Simulation summary

[PET-MAD-S 1.6+D3(BJ) (machine-learned potential)] monoclinic BClBrI (P21/m, No. 11): cell volume per atom = 31.8 A^3/atom
[PBEsol] orthorhombic Ba2ZnO3 (Immm, No. 71), +1% uniaxial deformation along [100]: cell volume per atom = 17.2 A^3/atom; vs expt.: unstrained Ba2ZnO3 (C2/c): volume 17.36 Å³/atom (diffraction)